DFT results

trigonal BeCdHgS3 (space group P3m1), neutral vacant sulfur site (next to 3 Cd and 1 Hg), 24-site supercell by HSE → computed largest gap near EF 2.157 eV, computed gap between the highest occupied and lowest unoccupied levels 2.157 eV
monoclinic MgCd2STe2 (space group Cm), mercury replacing cadmium (site 3 of 4), on 1 of 12 sublattice sites by SCAN+rVV10 → computed largest gap near EF 1.007 eV, computed gap between the highest occupied and lowest unoccupied levels 1.007 eV
monoclinic Ba5B4O10F2 (space group C2/c), germanium replacing boron (site 2 of 2), on 1 of 8 sublattice sites by HSE12 (remark: doubtful) → computed largest gap near EF 2.589 eV
orthorhombic InS by HSE (remark: doubtful: the k-points may have missed a band edge, or a crossing of bands) → computed largest gap near EF 1.898 eV, computed gap between the highest occupied and lowest unoccupied levels 1.898 eV; vs expt.: band gap = 1.9 eV (orthorhombic)
Zn3SSe2 (space group P3m1), neutral H interstitial, 36-atom cell by r2SCAN+D4 → computed largest gap near EF 1.164 eV, computed gap between the highest occupied and lowest unoccupied levels 0.493 eV
monoclinic Na2AcYSe4 (space group P2/m), neutral vacant selenium site (next to 2 Ac, 3 Na and 1 Y), 32-site supercell by r²SCAN (remark: doubtful) → computed largest gap near EF 1.819 eV, computed gap between the highest occupied and lowest unoccupied levels 0.339 eV
tetragonal MgS (space group P42/mnm), arsenic replacing sulfur, on 1 of 16 sublattice sites by HSE → computed largest gap near EF 1.905 eV, computed gap between the highest occupied and lowest unoccupied levels 1.628 eV, total magnetic moment per cell 1 μ_B, largest on-site spin moment 0.351 μ_B
rhombohedral Ba2LaTaO6 (space group R-3), chromium replacing tantalum, on 1 of 4 sublattice sites by DSH (remark: doubtful) → computed largest gap near EF 2.906 eV
monoclinic SrSnO3 (space group P21/m), neutral hydrogen interstitial, 30-site supercell by HSEsol → computed largest gap near EF 2.221 eV, computed gap between the highest occupied and lowest unoccupied levels 0.966 eV, total magnetic moment per cell 1 μ_B, largest on-site spin moment 0.189 μ_B; vs expt.: undoped SrSnO3 (Pnma): band gap = 3.9 eV (powder, 295 K, UV-Vis-NIR reflectance)
Be13AsTe12 (space group P-1), middle pair by r2SCAN+D3(BJ) → computed largest gap near EF 2.017 eV, computed gap between the highest occupied and lowest unoccupied levels 0.000 eV
triclinic K6CuSi2O8 (space group P-1), sulfur replacing oxygen (site 3 of 4), with 4.17% sulfur by HSE → computed largest gap near EF 3.116 eV, computed gap between the highest occupied and lowest unoccupied levels 3.116 eV, total magnetic moment per cell 3 μ_B, largest on-site spin moment 0.681 μ_B
trigonal Cs3H2F (space group P-3m1), neutral vacant fluorine site, 24-site supercell by HSE → computed largest gap near EF 2.481 eV, computed gap between the highest occupied and lowest unoccupied levels 0.653 eV, total magnetic moment per cell 1 μ_B, largest on-site spin moment 0.018 μ_B
monoclinic PdGeS3 (space group C2/m), bismuth replacing germanium, on 1 of 6 sublattice sites by HSE (remark: doubtful) → computed largest gap near EF 0.739 eV
InGeS3, neutral antisite germanium on the sulfur sublattice (site 3 of 3) in a sheet, 30-site supercell by HSE → computed largest gap near EF 1.248 eV, computed gap between the highest occupied and lowest unoccupied levels 1.248 eV
davemaoite (CaSiO3) (space group Pm-3m) by DD-PBE0 → computed largest gap near EF 6.959 eV, computed gap between the highest occupied and lowest unoccupied levels 6.959 eV
cubic Ba2NbIrO6 (space group Fm-3m), potassium replacing barium, on 1 of 8 sublattice sites by HSE → computed largest gap near EF 2.575 eV, computed gap between the highest occupied and lowest unoccupied levels 0.000 eV, largest on-site spin moment 0.159 μ_B
orthorhombic CaZrO3 (space group Pnma) by DD-RSH-CAM → computed largest gap near EF 6.921 eV, computed gap between the highest occupied and lowest unoccupied levels 6.921 eV
CaBiS2Br (space group C2/m) by r²SCAN → computed largest gap near EF 2.307 eV, computed gap between the highest occupied and lowest unoccupied levels 2.307 eV
rhombohedral Cd2HgZnTe4 (space group R3m), arsenic replacing tellurium (next to 1 Cd and 3 Hg), on 1 of 16 sublattice sites by HSE → computed largest gap near EF 0.902 eV, computed gap between the highest occupied and lowest unoccupied levels 0.000 eV
tetragonal Sr5O4 (space group I4/m), tungsten replacing strontium (5-fold site), on 1 of 20 sublattice sites by HISS → computed largest gap near EF 0.665 eV, computed gap between the highest occupied and lowest unoccupied levels 0.665 eV, total magnetic moment per cell 4 μ_B
orthorhombic ordered Ga0.25Al0.75Sb (space group Amm2), tellurium replacing antimony (next to 4 Al), on 1 of 16 sublattice sites by r²SCAN → computed largest gap near EF 0.864 eV, computed gap between the highest occupied and lowest unoccupied levels 0.000 eV
monoclinic Sn4Ge4SSe7 (space group Pm) by HSE → computed largest gap near EF 1.052 eV, computed gap between the highest occupied and lowest unoccupied levels 1.052 eV
rock-salt GaN (space group Fm-3m) by HSE → computed largest gap near EF 1.908 eV, computed gap between the highest occupied and lowest unoccupied levels 1.908 eV; vs expt.: GaN (2H, P63mc): band gap = 3.39 eV (300 K)
BaMgF4 (space group Cmc21) by HSE → computed largest gap near EF 9.159 eV, computed gap between the highest occupied and lowest unoccupied levels 9.159 eV; vs expt.: optical gap = 9.5 eV (absorption onset from transmission and excitation spectra)
monoclinic Nb2GeO6 (space group Cc), bismuth replacing niobium (site 1 of 2), with 25% bismuth by SOGGA (remark: doubtful) → computed largest gap near EF 0.771 eV
hafnon (HfSiO4), ruthenium replacing silicon, on 1 of 8 sublattice sites by HSE (remark: doubtful: two programs disagree under PBEsol) → computed largest gap near EF 1.995 eV, computed gap between the highest occupied and lowest unoccupied levels 1.995 eV, total magnetic moment per cell 2 μ_B, largest on-site spin moment 1.090 μ_B; vs expt.: undoped HfSiO4 (amorphous): band gap = 6.0 eV
zincite (ZnO), tantalum replacing zinc, on 1 of 18 sublattice sites by HSE → computed largest gap near EF 1.938 eV, computed gap between the highest occupied and lowest unoccupied levels 0.000 eV; vs expt.: undoped ZnO (P63mc): band gap = 3.2 eV (300 K)
trigonal Cd5ZnS4Se2 (space group P3m1) by GGA-PBEsol → computed largest gap near EF 0.596 eV, computed gap between the highest occupied and lowest unoccupied levels 0.596 eV
c-BAs by mBJ → computed largest gap near EF 1.760 eV, computed gap between the highest occupied and lowest unoccupied levels 1.760 eV; vs expt.: band gap = 1.8 eV (approximate value)
LiNbO3-type ZnTiO3, magnesium replacing titanium, with 12.5% magnesium by SCAN0 → computed largest gap near EF 4.093 eV, total magnetic moment per cell 2 μ_B, largest on-site spin moment 0.182 μ_B; vs expt.: undoped ZnTiO3 (R-3): band gap = 3.1 eV
stannite Cu2CdSnSe4 (space group I-42m) by PBE0 (remark: doubtful) → computed largest gap near EF 1.308 eV; vs expt.: band gap = 0.9 eV (stannite, 298 K)
tetragonal GaAl6As7 (space group I-4m2) by PBE0 → computed largest gap near EF 2.650 eV, computed gap between the highest occupied and lowest unoccupied levels 2.650 eV